DFT results

| crystal | space group | system | theory | remark | ΔH_f [eV atom⁻¹] | experimental value |
|---|---|---|---|---|---|---|
| LaBr3 | Cmcm | - | SevenNet-l3i5+D3(BJ) (machine-learned potential) | - | -2.28 | LaBr3 (P63/m): formation enthalpy -904.3 kJ/mol (298.15 K, quoted from Cordfunke and Konings' critical assessment) |
| tetragonal Hf₄Nb₄Ni₃Pd | I4mm, #107 | - | rMS-RPBEl | doubtful: it includes the strain energy of another functional's geometry | -0.26 | - |
| tetragonal BaCa₂PBi | P4mm, #99 | - | vdW-DF3-opt2 | - | -1.03 | - |
| trigonal CTiV | P3m1, #156 | periodic 1/1 multilayer | DFT-HSE06 | doubtful: it includes the strain energy of another functional's geometry | -0.65 | - |
| tetragonal Hf₄Ru | I4/m, #87 | - | DFT (LDA) | doubtful: it includes the strain energy of another functional's geometry | -0.25 | - |
| trigonal Ga₄B₂As₃Sb₃ | P3m1, #156 | - | optB88-vdW | doubtful: it includes the strain energy of another functional's geometry | 0.18 | - |
| rhombohedral BiAlO3 | R3c | - | SCAN | doubtful: it includes the strain energy of another functional's geometry | -2.27 | - |
| tetragonal MgNb₂Ni₃ | P4/mmm, #123 | - | mBEEF | - | -0.17 | - |
| tetragonal In₄As₂PSb | I4̄, #82 | - | AM05 | - | -0.17 | - |
| tetragonal Ba₂AuSb | P4/mmm, #123 | - | DFT-PBEsol | - | -0.84 | - |
| orthorhombic Ni₃PtAl₄ | Pmmm, #47 | - | PET-OMat-S (machine-learned potential) | - | -0.71 | - |
| hexagonal SnCo₃Ge₂ | P6/mmm, #191 | - | MACE-MPA-0 (machine-learned potential) | - | -0.25 | - |
| cubic InSnBi | F4̄3m, #216 | - | RPA@r2SCAN | - | 0.16 | - |
| tetragonal Cu₂CdZnO₄ | I4̄2m, #121 | - | DFT-r2SCAN | - | -0.99 | - |
| V4GaGeC2 | P-6m2 | - | DFT-r2SCAN | - | -0.59 | - |
| orthorhombic LaScGe₂ | Amm2, #38 | - | AM05 | - | -0.78 | - |
| tetragonal K₃AuI₂ | I4/mmm, #139 | - | DFT-PBEsol | - | -1.08 | - |
| NaIn2GaF6 | Fm-3m | - | DFT-PBEsol | - | -2.28 | - |
| monoclinic Pd₂InF₈ | C2/m, #12 | - | DFT-HSE06 | doubtful: it includes the strain energy of another functional's geometry | -1.73 | - |
| monoclinic Cs₄Ca₂TeS₃ | Cm, #8 | - | DFT-HSE06 | - | -1.51 | - |
| Be4Te3O | P-43m | - | SevenNet-0 (machine-learned potential) | - | -0.70 | - |
| orthorhombic LaTlOSe₂ | Aem2, #39 | - | optB86b-vdW | doubtful: it includes the strain energy of another functional's geometry | -1.71 | - |
| tetragonal CdSnBi₂ | I4̄2d, #122 | - | SCAN | doubtful: it includes the strain energy of another functional's geometry | 0.04 | - |
| orthorhombic Mo₂WRh₅ | Amm2, #38 | - | rev-vdW-DF2 | - | -0.23 | - |
| tetragonal LaAgGa₆ | P4/mmm, #123 | - | WC | - | -0.38 | - |
| monoclinic In₅N₂PSb₂ | Cm, #8 | - | SevenNet-l3i5 (machine-learned potential) | - | 0.11 | - |
| monoclinic Mg₂PdPtH₈ | C2/m, #12 | - | DFT-PBEsol | - | -0.22 | - |
| monoclinic WMoGe₄ | C2/m, #12 | - | WC | doubtful: it includes the strain energy of another functional's geometry | -0.13 | - |
| Si3H12GaN | R3m | - | vdW-DF2 | - | -0.09 | - |
| tetragonal CsLiCdS₂ | I4̄m2, #119 | - | DFT-r2SCAN | - | -1.27 | - |
| rhombohedral TlAsF₆ | R3̄, #148 | - | r2SCAN+SOC | - | -2.31 | - |
| Al2Sc2Zr | I4/mmm | - | r2SCAN+SOC | - | -0.18 | - |